First-principles data

rev-vdW-DF2 run on niobium monocarbide (P63/mmc, #194) finished: density of states N(E) averaged over approximately E_F ± 0.2 eV = 0.461 states/eV per atom, ⟨v_F⟩ = 5.830 10⁵ m/s
Stillinger-Weber (force field) run on HgZnS2 (P63mc, #186), uniaxially strained by +2.4% along [11-20], zero transverse strain finished: lowest zone-centre optic mode frequency (negative when imaginary) = 34.01 cm⁻¹
DFT-PBEsol run on Mg4CePtAg2 (R-3m, #166) finished: atomic volume = 20.4 Å³/atom
DFT-PBEsol run on Cr3FeO6 (R3, #146) (remark: doubtful) finished: average electron effective mass = 4.49 m0
DFT-PBEsol run on ScInY2O6 (R3, #146) (remark: doubtful) finished: hole effective mass (harmonic mean over directions) = 2.931 m0
DFT (LDA) run on BaSrHf2O6 (P4/mmm), at 12 GPa finished: average electron effective mass = 0.42 m0
GFN1-xTB (tight binding) run on MoWSSe3 (P3m1) finished: computed band-gap energy = 1.25 eV
DFT (LDA) run on TiCo3 (I4/mmm, #139) finished: density of states N(E) averaged over approximately E_F ± 0.2 eV = 1.438 states/eV per atom, ⟨v_F⟩ = 2.014 10⁵ m/s, degree of spin polarisation around E_F = -47.04 %, largest local spin magnetic moment μ_spin = 1.073 μ_B
DFT (LDA) run on BaAl2HfO6 (R32, #155) (remark: doubtful: it includes the strain energy of another functional's geometry) finished: E_f = -3.29 eV atom⁻¹
Tersoff (force field) run on 8H-silicon carbide, -0.8% biaxial strain parallel to (0001) finished: atomic volume = 9.7 Å³/atom; vs experiment: unstrained SiC (8-layer polytype, P63mc): volume = 10.34 Å³/atom (diffraction)
DFT-PBEsol run on Al3AsSb2 (Imm2) finished: v_t (polycrystal) = 2.787 km s⁻¹, elastic Debye temperature θ_D = 308.1 K, hole effective mass (harmonic mean over directions) = 0.188 m0
DFT-PBE run on CdZnSeTe (Pm, #6), -1% biaxial strain parallel to (001) finished: average electron effective mass = 0.07 m0